1. cesium lead iodide [Cmcm, No. 63]: LAK volume 48.2 Å³/atom; vs observed: CsPbI3 (Pnma): volume 44.39 Å³/atom (293 K, diffraction)
2. In<sub>2</sub>Ga<sub>3</sub>P<sub>2</sub>Sb<sub>3</sub> [I-4m2, No. 119]: r²SCAN density 5.221 g/cm³, mean distance to the nearest neighbour 2.557 Å, lattice constant a 4.263 Å, lattice constant c 30.31 Å, mean distance from the In site to its 4 nearest neighbours 2.681 Å
3. HfTiCN [P4/mmm, No. 123]: PET-OMAD-S (machine-learned potential) volume 10.7 Å³/atom
4. Ru<sub>4</sub>WTa<sub>5</sub> [P4/mmm, No. 123]: PBEsol volume 15.7 Å³/atom
5. B<sub>2</sub>Al<sub>3</sub>As<sub>4</sub>Sb [Imm2, No. 44]: r²SCAN bulk modulus 86 GPa
6. L12 TiPd3 [Pm-3m], +2.4% biaxial strain in the (111) plane, other dimensions held: HSE06 lowest optical phonon at the zone centre (negative if imaginary) 84.62 cm⁻¹
7. PtSn<sub>3</sub>S<sub>7</sub>Te [R3m, No. 160], uniaxial [0001] strain of +3%: HSE06 calculated band gap 1.23 eV
8. MnAgCu2 [R-3m]: OFR2 density of states within about 0.4 eV of the Fermi level 0.385 states/eV per atom, largest spin moment on one atom 3.916 μB
9. ZrSn<sub>3</sub>O [Pm-3m, No. 221]: r²SCAN Poisson's ratio (Hill average) 0.360, longitudinal speed of sound in a polycrystal 4.185 km/s, transverse speed of sound in a polycrystal 1.955 km/s, elastic Debye temperature 239.8 K
10. Cu<sub>2</sub>Ag<sub>2</sub>EuSrGe<sub>4</sub> [C222, No. 21]: HSE06 (remark: doubtful: it includes the strain energy of another functional's geometry) formation energy -0.33 eV/atom
11. TiBi<sub>2</sub>CaO<sub>6</sub> [R3, No. 146], P = 4 GPa: r²SCAN volume 13.5 Å³/atom
12. VKSe<sub>2</sub> [P6<sub>3</sub>/mmc, No. 194]: LDA mean electron effective mass 0.99 m_e
13. Sc6Al2O [Fm-3m]: PET-OMat-S (machine-learned potential) shear modulus (Hill average) 48.54 GPa, Young's modulus (Hill average) 120.4 GPa, elastic constant C11 127.6 GPa, elastic constant C12 52.26 GPa, elastic constant C44 57.49 GPa, Poisson's ratio (Hill average) 0.241
14. NiW<sub>2</sub>TiSi<sub>4</sub> [Pm, No. 6], uniaxially strained by +2.4% along [010], zero transverse strain: HSE06 calculated band gap 0.00 eV
15. PbAu<sub>5</sub>Ge [P4/mmm, No. 123]: LDA (remark: without LO-TO splitting) highest zone-center phonon frequency 190 cm-1
16. AgLiSc<sub>2</sub>Te<sub>4</sub> [Ima2, No. 46]: WC (remark: doubtful: it includes the strain energy of another functional's geometry) formation energy -0.96 eV/atom
17. Al<sub>2</sub>Ga<sub>4</sub>N<sub>5</sub>As [Cm, No. 8]: PET-OMAD-S (machine-learned potential) bulk modulus 149 GPa
18. Al<sub>3</sub>Ni<sub>3</sub>PtCo [Amm2, No. 38], (010) biaxial strain, ε = +0.5%: r²SCAN density of states within about 0.2 eV of the Fermi level 0.589 states/eV per atom, energy relative to the unstrained cell 0.679 meV/atom, mean in-plane stress, positive in tension 1.835 GPa
19. Pt<sub>9</sub>CrTi<sub>2</sub> [P4/mmm, No. 123], (110) biaxial strain, ε = -3%: MACE-MPA-0 (machine-learned potential) energy relative to the unstrained cell 37.52 meV/atom, mean in-plane stress, positive in tension -13.06 GPa
20. Ta<sub>2</sub>ZrSi<sub>2</sub> [P4/mbm, No. 127]: MACE-MPA-0 (machine-learned potential) (remark: without LO-TO splitting) highest zone-center phonon frequency 368 cm-1
21. LaAgOSe [P4/nmm]: LDA calculated smallest direct gap 1.181 eV
22. Ba3Ta2CrO9 [P-3m1], +2% uniaxial strain along [0001], other dimensions held: PBEsol+DMFT largest lasting moment of a d shell in the paramagnet 2.810 μB, largest instantaneous moment of a d shell 2.957 μB
23. Cd<sub>8</sub>SeS<sub>3</sub>Te<sub>4</sub> [C2, No. 5], constrained to the Hg<sub>8</sub>SeS<sub>3</sub>Te<sub>4</sub> lattice: r2SCANh calculated smallest direct gap 1.587 eV
24. NbIrGa5 [P4/mmm], at 15 GPa: LDA density of states within about 0.2 eV of the Fermi level 0.427 states/eV per atom